Task: estimate the r2SCAN meta-GGA result for SiB6 (R-3m).
Answer: V/N 9.2 Å³/atom
Experiment gives SiB6 (Pm-3m) a volume of 10.06 Å³/atom (diffraction).

Task: estimate the DFT (PBEsol) result for BaLaO (P4/nmm).
Answer: V/N 36.6 Å³/atom

Task: estimate the r²SCAN+rVV10 result for RuAsS (P2₁).
Answer: V/N 16.4 Å³/atom

Task: estimate the r2SCAN meta-GGA result for Mn3Cu (C2/m).
Answer: V/N 13.8 Å³/atom

Task: estimate the r2SCAN meta-GGA result for Sr₂Sc₂O₅ (C2/m).
Answer: V/N 14.8 Å³/atom

Task: estimate the r²SCAN+rVV10 result for CaSn₄Te₅ (R3̄m).
Answer: V/N 32.2 Å³/atom

Q: What does HSE06+D3 give for Ag2Ga2TeSe3 (C2)?
A: The V/N is 25.2 Å³/atom.

Task: estimate the r2SCAN meta-GGA result for HfMoN (P4/nmm).
Answer: V/N 13.1 Å³/atom

Q: What does r²SCAN+rVV10 give for Sc3InO2 (Pmmn)?
A: The V/N is 17.8 Å³/atom.

Task: estimate the r²SCAN+rVV10 result for Pb₁₅YbSe₁₆ (Im3̄m) (without spin polarization).
Answer: V/N 28.7 Å³/atom

Q: What does r2SCAN meta-GGA give for Ag₂Au₈In (C2/m)?
A: The V/N is 18.7 Å³/atom.

Q: What does r²SCAN+rVV10 give for Mg₃CdS₄ (P4̄m2)?
A: The V/N is 23.1 Å³/atom.